First-principles data

3R-NbSe2, (0001)-plane biaxial strain: +1%; optB88-vdW (remark: without LO-TO splitting); highest zone-center phonon 263 cm⁻¹
SrO2 (space group Cmcm, orthorhombic); PBEsol; volume 17 Å³ per atom; vs measured: SrO2 (I4/mmm): volume 13.76 Å³/atom (diffraction)